First-principles data

DFT-PBEsol predicts that Al2InGaO6 (space group P-3m1) has a hole conductivity effective mass (directional harmonic mean) of 1.524 m0.
DFT-r2SCAN predicts that V3TaC4 (space group Pm-3m) has a min. optical phonon freq. at Γ (imag. as negative) of 190.9 1/cm.
DFT-PBEsol predicts that GaInSb2 (space group P3m1) ((0001) plane strained biaxially by -2%) has a unit-cell parameter a of 4.355 Å, a lattice parameter c of 7.411 Å, a volumetric mass density of 5.840 g/cc, an average nearest-neighbor distance of 2.673 Å, a minimum first-shell distance around In of 2.743 Å and a longest In bond length in the first coordination shell of 2.804 Å.
Experiment gives unstrained Tl3AsS3 (R3m) a volume of 26.41 Å³/atom (diffraction). DFT-PBEsol predicts that Tl3AsS3 (space group R3m) (-1% biaxial strain in the (11-20) plane) has a V/N of 25.4 Å3/atom.
Experimentally, unstrained HfSiO4 (phase not stated) has an electronic permittivity of 3.8. DFT-PBE predicts that HfSiO4 (space group Cmmm) (-2.4% biaxial strain in the (100) plane) has a min. optical phonon freq. at Γ (imag. as negative) of 135.2 1/cm, an orientationally averaged electronic relative permittivity εr,∞ of 4.291 and a long-wavelength index of refraction (isotropic average) of 2.071.
PET-MAD-S 1.6 (machine-learned potential) predicts that TlCsClF2 (space group Imm2) has a min. optical phonon freq. at Γ (imag. as negative) of -53.38 1/cm.
DFT-PBEsol gives manganese selenide (MnSe) (space group R-3m) ((11-20) plane strained biaxially by -1%) a max. Γ phonon freq. (computed cell) of 178.4 1/cm, a maximum local spin moment of 4.031 Bohr magnetons, a strain-induced change in total energy of 1.611 meV atom⁻¹ and an average in-plane stress (σxx + σyy)/2 (tensile > 0) of -1.406 GPa.
PBE+D3(BJ) gives VInP2Br2 (space group Pm) (lattice fixed to that of InVP2I2) a calculated Eg of 0.40 eV.
GFN1-xTB (tight binding) gives Al2In3P5 (space group Imm2) a V/N of 24.2 Å3/atom.
DFT-PBEsol gives a free-standing 2D crystal of platinum disulfide (PtS2) (remark: without LO-TO splitting) a maximum zone-center phonon frequency (no LO-TO splitting) of 336 1/cm.
PBE+D3(BJ) gives SnGa2Cd3O8 (space group Cm) ((100) plane strained biaxially by +1%) (remark: doubtful) a hole conductivity effective mass (directional harmonic mean) of 3.802 m0.
DFT (LDA) gives Fe3Co2 (space group Fmmm) (+0.75% biaxial strain in the (001) plane) a magnetization M of 2.09 μB/atom.